Simulation summary

Calculations on MoAlB MAB phase with DFT-r2SCAN yield a density of states within about 0.2 eV of the Fermi energy of 0.215 states/eV per atom.
Calculations on ScLuAl$_{2}$O$_{6}$ (I$\bar{4}$2m) with MACE-MPA-0 (machine-learned potential) (remark: without LO-TO splitting) yield a maximum zone-center phonon frequency (no LO-TO splitting) of 835 cm^-1.
Calculations on GeSi$_{3}$O$_{8}$ (Pmmm) (biaxial ε$_{∥}$ = +2.4%, (001) plane) with HSE06@PBE yield a calculated bandgap energy of 5.31 eV.
Calculations on ScInO$_{3}$ (R$\bar{3}$) (biaxial ε$_{∥}$ = +0.5%, (0001) plane) with DFT (LDA) yield a calculated bandgap energy of 2.88 eV.
With DFT (LDA), we obtain for cubic PbHfO3 (Pm-3m) (remark: doubtful) a directional harmonic mean hole mass ⟨1/m$_{h}$*⟩⁻¹ of 1.666 m0.
Calculations on ZrBr3 (P63/mcm) (+1.6% biaxial strain in the (11-20) plane) with r2SCAN+D3(BJ) yield a calculated bandgap energy of 0.00 eV.
Calculations on pyrochlore AgTaO$_{3}$ (Fd$\bar{3}$m) (biaxial ε$_{∥}$ = -1.2%, (110) plane) with DFT-r2SCAN yield an effective mass of electrons of 0.45 m0.
With Stillinger-Weber (force field), we obtain for Zn$_{3}$S$_{2}$Se (I$\bar{4}$m2) (biaxial ε$_{∥}$ = -1%, (001) plane) a volume per atom of 20.7 Å³/atom.
Calculations on MoSTe (P6$_{3}$mc) with r2SCAN+D3(BJ)-ATM+SOC yield a modulus of rigidity (Hill average) of 35.41 GPa, an E$_{VRH}$ of 85.67 GPa, an elastic modulus C$_{11}$ of 173.2 GPa, an elastic modulus C$_{12}$ of 40.95 GPa and an elastic modulus C$_{13}$ of 11.61 GPa.
With PET-OMat-S (machine-learned potential), we obtain for MnFeCo2 (P4mm) (-0.5% uniaxial strain along [100]) a volume per atom of 10.4 Å³/atom.
Calculations on AlIn3O6 (R32) (R3 order with 38% unlike pairs) with DFT-r2SCAN yield a calculated bandgap energy of 2.43 eV.
With rev-vdW-DF2, we obtain for AlPS$_{4}$ (I222) (biaxial ε$_{∥}$ = +2.4%, (001) plane) a lowest q = 0 optical phonon frequency ν$_{opt}$ (minus sign if imaginary) of 75.28 cm^-1.
With GW (G0W0@PBE), we obtain for cubic perovskite CsCaF$_{3}$ (Pm$\bar{3}$m) (applied [110]–[001] shear of +1.12%) a calculated minimum direct band gap of 10.51 eV.
Calculations on Ti4C3N (Pm-3m) with DFT-r2SCAN yield an E$_{f}$ of -1.30 eV/atom.
With SevenNet-0 (machine-learned potential), we obtain for Fe2Co2Ni (R3m) (-4.5% biaxial strain in the (0001) plane) a volume per atom of 10.0 Å³/atom.
With DFT-PBE, we obtain for Li$_{2}$IrMoO$_{6}$ (R$\bar{3}$) a volume per atom of 10.3 Å³/atom.
Calculations on Bi$_{3}$Sb$_{3}$Te$_{4}$Se$_{2}$ (P3m1) with PBE+D3(BJ) yield a length of lattice vector a of 4.285 Å, a length of lattice vector c of 23.18 Å, a mass per unit volume of 7.481 g/cc and a mean distance to the closest neighbouring atom of 2.992 Å.
With DFT (LDA), we obtain for TiNbAlC (P$\bar{3}$m1) a length of lattice vector a of 3.046 Å, a length of lattice vector c of 13.65 Å, a mass per unit volume of 5.444 g/cc, a mean distance to the closest neighbouring atom of 2.297 Å, a minimum first-shell distance around Nb of 2.149 Å and a distance from niobium to the furthest atom in its first coordination sphere of 2.149 Å.
With DFT-PBEsol, we obtain for LaAu$_{3}$SiAl (P2/m) (-1.5% [100] uniaxial strain) a volume per atom of 18.9 Å³/atom.
With DFT-r2SCAN, we obtain for Hf$_{5}$CN$_{4}$ (R$\bar{3}$m) (remark: doubtful: it includes the strain energy of another functional's geometry) an E$_{f}$ of -1.85 eV/atom.
In the lab, GaP (F-43m) shows a volume of 20.24 Å³/atom (diffraction). Calculations on zinc-blende GaP (F-43m) with RPBE+D3 yield a volume per atom of 21.1 Å³/atom.
Calculations on Be$_{2}$Hf$_{2}$AlSb (P$\bar{6}$m2) with TPSS (remark: doubtful: it includes the strain energy of another functional's geometry) yield an E$_{f}$ of -0.20 eV/atom.
With PET-MAD-S 1.6 (machine-learned potential), we obtain for K$_{2}$TaNbO$_{6}$ (Pm) a volume per atom of 12.9 Å³/atom.
Calculations on a sheet of InSe with PBE+D3(BJ) yield an electron affinity χ of 4.37 eV.
Calculations on NaAg4Br5 (C2/m) with GFN1-xTB (tight binding) yield a volume per atom of 24.7 Å³/atom.
Experimentally, LiCl (Fm-3m) at ambient pressure has a volume of 17.00 Å³/atom (diffraction). With PET-OMat-S+D3(BJ) (machine-learned potential), we obtain for LiCl (Fm$\bar{3}$m) (P = 3 GPa) a volume per atom of 14.8 Å³/atom.
With DFT-PBEsol, we obtain for Zr$_{5}$Sn$_{3}$Se (P6$_{3}$/mcm) (biaxial ε$_{∥}$ = -1.6%, (0001) plane) a density of states within about 0.4 eV of the Fermi energy of 0.475 states/eV per atom, an elastic strain energy of 9.700 meV per atom and an average in-plane stress (tensile positive) of -4.708 GPa.
Calculations on marcasite-type FeP$_{2}$ (Pnnm) (biaxial ε$_{∥}$ = +4.5%, (001) plane) with DFT-PBE (remark: doubtful: the gap is so narrow that the bands may be inverted) yield an effective mass of electrons of 1.03 m0.
Calculations on Na$_{2}$TeO (P31m) with DFT-PBE yield a mass per unit volume of 3.265 g/cc, a mean distance to the closest neighbouring atom of 2.177 Å, a length of lattice vector a of 8.052 Å, a length of lattice vector c of 5.152 Å and an average first-shell bond length around the Te site of 2.035 Å.
With WC, we obtain for LaFeO2S (P4/mmm) a magnetic moment of 0.67 μB per atom.
Calculations on Pb2SSe (Amm2) with r2SCAN+rVV10 (remark: doubtful: it includes the strain energy of another functional's geometry) yield an E$_{f}$ of -0.66 eV/atom.
Calculations on cubic Na3SbSe4 (I-43m) with DFT-PBEsol (remark: without LO-TO splitting) yield a maximum zone-center phonon frequency (no LO-TO splitting) of 248 cm^-1.